DFT results

Task: estimate the PBE result for antifluorite K2Se (Fm-3m).
Answer: volume 39 Å³/atom
Measurements on K2Se (Fm-3m) find a volume of 37.69 Å³/atom (diffraction).

Q: What does SevenNet-l3i5 (machine-learned potential) give for fluorite-type silicon dioxide?
A: The formation energy is -1.5 eV/atom.
Experiment gives SiO2 (α-quartz, P3121) a formation enthalpy of -217 kcal/mol (298 K).

Q: What does r2SCAN+D3(BJ) give for antimony sulfide (Sb₂S₃) (No. 12) ((001) plane strained biaxially by -1.5%)?
A: The energy relative to the unstrained cell is 2.361 meV/atom and the mean in-plane stress, positive in tension is -0.988 GPa.

Q: What does PBEsol give for ordered AlP₀.₅Sb₀.₅ (No. 160)?
A: The lowest optical phonon at the zone centre (negative if imaginary) is 69.21 cm⁻¹.

Task: estimate the PBEsol result for Ge₂Si₃Sn (No. 156) (-0.5% uniaxial strain parallel to [0001]).
Answer: density of states within about 0.2 eV of the Fermi level 0.078 states/eV per atom

Q: What does LDA give for rhombohedral graphite (carbon) ((0001) plane strained biaxially by +2%, remaining dimensions unchanged)?
A: The lowest optical phonon at the zone centre (negative if imaginary) is 880.5 cm⁻¹.

Task: estimate the PBE result for C₈Si₇Zr (No. 156).
Answer: hole mass (harmonic mean over directions) 1.068 m_e

Task: estimate the PBE result for Cs2CuAsI6 (Fm-3m) (remark: without LO-TO splitting).
Answer: highest zone-center phonon frequency 126 cm-1

Task: estimate the PBEsol result for cubic lithium bismuthide.
Answer: volume 18 Å³/atom

Task: estimate the PBEsol+D3(BJ) result for ordered In₀.₅Al₀.₅P₀.₅As₀.₅ (No. 25) ([100]–[001] shear strain: +4.5%).
Answer: mean electron effective mass 0.29 m_e

Q: What does PBE+D3(BJ) give for CdPTe₃ (No. 12) (-0.75% uniaxial strain parallel to [100])?
A: The mean electron effective mass is 0.33 m_e.

Task: estimate the r²SCAN result for tantalum disilicide (TaSi₂) (No. 139).
Answer: density of states within about 0.2 eV of the Fermi level 0.258 states/eV per atom and mean Fermi velocity 8.206 10⁵ m/s